With HSE06, we obtain for LaBiGa2O6 [R3] a formation energy of -2.13 eV/atom.

Calculations on La2PdTe [R-3m] with PBEsol yield a formation energy of -1.08 eV/atom.

Calculations on Hg2Pb2SSeTe2 [Cmm2] with revTPSS (remark: doubtful: it includes the strain energy of another functional's geometry) yield a formation energy of -0.12 eV/atom.

With PET-OMat-S (machine-learned potential), we obtain for Ti6NbMoGe4 [C2/m] a formation energy of -0.50 eV/atom.

With SevenNet-l3i5 (machine-learned potential), we obtain for Zr3Ti3MnCo2Pd3 [Cmm2] a formation energy of -0.50 eV/atom.

With PET-OMAD-S (machine-learned potential), we obtain for Hf3NbBi2P2 [P3m1] a formation energy of -0.78 eV/atom.

Calculations on BaAu2P4 [I4/mmm] with rMS-RPBEl yield a formation energy of -0.37 eV/atom.

Calculations on Hg2MoWO8 [C2] with PBEsol yield a formation energy of -1.54 eV/atom.

With PBEsol, we obtain for Cd5STeSe3 [P1] a formation energy of -0.54 eV/atom.

Calculations on TiPdPtTe3Se3 [R3] with PET-OMAD-S (machine-learned potential) (remark: doubtful: it includes the strain energy of another functional's geometry) yield a formation energy of -0.46 eV/atom.

With r2SCAN, we obtain for La2AsTe [P4/mmm] a formation energy of -1.84 eV/atom.

With HSE06, we obtain for Ti3NiN [Cmcm] a formation energy of -1.03 eV/atom.

With LDA, we obtain for Be5Pd [F-43m] a formation energy of -0.34 eV/atom.

Calculations on Ti6Ga2C [P4/mmm] with PET-MAD-S 1.6 (machine-learned potential) yield a formation energy of -0.56 eV/atom.

Calculations on Ti3Mo3Au2 [R32] with PBEsol yield a formation energy of -0.22 eV/atom.

With RPA@r2SCAN, we obtain for K2TeO4 (potassium tellurate) [I4/mmm] a formation energy of -1.58 eV/atom.

With optB88-vdW, we obtain for InAsS3 [Cmc21] a formation energy of -0.47 eV/atom.

With rSCAN, we obtain for ZrRuPdGa [I-4m2] a formation energy of -0.68 eV/atom.

Calculations on Zn5Ag [P4/mmm] with HSE06 yield a formation energy of 0.00 eV/atom.

Calculations on Ba2Ag2SeTeH2 [P4mm] with LDA (remark: doubtful: it includes the strain energy of another functional's geometry) yield a formation energy of -0.79 eV/atom.

With LDA, we obtain for MoFeCoSi [F-43m] (remark: doubtful: it includes the strain energy of another functional's geometry) a formation energy of -0.21 eV/atom.

With r2SCAN, we obtain for calcite-type indium borate a formation energy of -2.31 eV/atom.

Calculations on LaCuGaAl2 [Imm2] with r2SCAN yield a formation energy of -0.53 eV/atom.

Calculations on Pb4HgS2Se3 [R3m] with optB88-vdW (remark: doubtful: it includes the strain energy of another functional's geometry) yield a formation energy of -0.34 eV/atom.

Calculations on TaNb3PN3 [Cm] with HSE06 yield a formation energy of -1.03 eV/atom.

Calculations on Ba2MgSe2I2 [I4/mmm] with PBEsol+D3(BJ) (remark: doubtful: it includes the strain energy of another functional's geometry) yield a formation energy of -1.89 eV/atom.

With HSE06, we obtain for anosovite-type tantalum(V) nitride a formation energy of -1.15 eV/atom. Measurements on it find a formation enthalpy of -1.101 eV/atom (powder, high-temperature oxide melt drop solution calorimetry).

With r2SCAN+D4+SOC, we obtain for In2Ga2AsBi3 [Pmm2] (remark: doubtful: it includes the strain energy of another functional's geometry) a formation energy of -0.06 eV/atom.

With r2SCAN, we obtain for WTi3N4 [P3m1] a formation energy of -1.18 eV/atom.

With TM, we obtain for ordered Ga0.375Al0.625 [Cmmm] (remark: doubtful: the cell isn't fully relaxed) a formation energy of 0.01 eV/atom.

Calculations on SrZn5 [P6/mmm] with SevenNet-l3i5 (machine-learned potential) yield a formation energy of -0.22 eV/atom.

With SG4, we obtain for BeZnSn2Sb3P [P1] (remark: doubtful: it includes the strain energy of another functional's geometry) a formation energy of 0.01 eV/atom.